Simulation summary

[DFT (PBE)] rock-salt PbTe in Fm-3m, -1% uniaxial strain along [001] (remark: without LO-TO splitting): highest zone-center phonon = 41 cm-1 [experiment: unstrained PbTe (rocksalt, Fm-3m): highest zone-centre phonon = 31.46 cm⁻¹ (296 K, inelastic neutron scattering)]
[DFT (PBEsol)] ordered K0.4Na0.6Br in I4/mmm, on the lattice of K2Na3Cl5 (remark: without LO-TO splitting): highest zone-center phonon = 233 cm-1